DFT results

According to PBEsol on HSE06 bands + SOC, orthorhombic InAlPSb in #25 (under 3 GPa) has an electron mobility at 300 K (mean over directions) of 894.5 cm²/(V s) and a hole mobility at 300 K (mean over directions) of 541.5 cm²/(V s).
At the r2SCAN+SOC level, L12 Pt3Al shows a density of states within about 0.2 eV of the Fermi level of 0.616 states/eV per atom and a mean Fermi velocity of 3.626 10⁵ m/s.
At the LDA level, AlAsO4 in Cmmm shows a volume of 8.9 Å³ per atom. When AlAsO4 (P3121) is measured, the volume is 13.63 Å³/atom (293 K, diffraction).
According to vdW-DF-cx, orthorhombic magnesium cadmium zinc sulfide (MgCdZn2S4) in #38 (remark: doubtful: it includes the strain energy of another functional's geometry) has an energy of formation of -0.97 eV per atom.
At the PBEsol level, tetragonal Ta2MoW5 intermetallic in #115 shows an elastic constant C33 of 495.8 GPa, an elastic constant C44 of 107.9 GPa, a Poisson's ratio (Hill average) of 0.310, a longitudinal speed of sound in a polycrystal of 5.061 km/s, a transverse speed of sound in a polycrystal of 2.654 km/s and an elastic Debye temperature of 350.6 K.
At the evGW0@r2SCAN level, Zr3GeO8 in P-43m shows a calculated smallest direct gap of 6.040 eV.
At the PBEsol level, cubic copper zinc telluride (CuZn3Te4) in #215 ((110)-plane biaxial strain: +1%) shows a density of states within about 0.2 eV of the Fermi level of 0.473 states/eV per atom, an energy relative to the unstrained cell of 1.176 meV/atom and a mean in-plane stress, positive in tension of 0.713 GPa.
According to rVV10, monoclinic H4SnP2F2 in #12 (remark: without LO-TO splitting) has a top optical phonon of 2400 cm⁻¹.
At the r2SCAN level, TiRh4Pt in F-43m shows a density of 12.10 g/cm³, a mean distance to the nearest neighbour of 2.649 Å, a lattice constant a of 7.110 Å and a mean distance from the Rh site to its 6 nearest neighbours of 2.514 Å.
According to HLE17, trigonal strontium molybdenum fluoride (SrMoF6) in #149 ((11-20) in-plane biaxial strain of +1.6%, no out-of-plane cell relaxation) has a net moment of 0.25 μB per atom.
At the PBEsol level, cubic RhSn2 intermetallic in #225 shows an energy of formation of -0.45 eV per atom.
According to r2SCAN, rhombohedral RbCO3 in #167 ((11-20)-plane biaxial strain: -3.6%) has a calculated band gap of 0.00 eV.
At the r2SCAN level, tetragonal rubidium indium sulfide (RbInS2) in #140 shows a density of 3.966 g/cm³, a mean distance to the nearest neighbour of 2.726 Å, a lattice constant a of 8.074 Å, a lattice constant c of 6.792 Å and a mean distance from the Rb site to its 10 nearest neighbours of 3.458 Å.
At the r2SCAN+D3(BJ) level, trigonal ZrSn2S3Se3 in #156 shows a mean electron mass of 0.51 electron masses.
According to SCAN+rVV10, rhombohedral zirconium nitride (Zr3N2) in #166 (under 1.5 GPa) (remark: doubtful: the average over energy may be far from the value at the Fermi level itself, and can even change the other way) has a density of states within about 0.2 eV of the Fermi level of 0.438 states/eV per atom.
At the HSE06 level, orthorhombic barium strontium platinum germanide (BaSrPt2Ge6) in #38 shows a density of states within about 0.2 eV of the Fermi level of 0.287 states/eV per atom.